* H-phase AlTi2N: rVV10 longitudinal acoustic velocity (vL) 8.58 km s⁻¹, S-wave velocity VS 5.27 km s⁻¹, TD 729 K; vs experiment: longitudinal speed of sound = 8553 m/s (211 MAX phase), transverse speed of sound = 5.328 km/s (polycrystal, resonant ultrasound spectroscopy), Debye temperature = 692 K (211 MAX phase, calorimetric)
* orthorhombic CrSmO3: r²SCAN longitudinal acoustic velocity (vL) 6.75 km s⁻¹, S-wave velocity VS 3.70 km s⁻¹, TD 546 K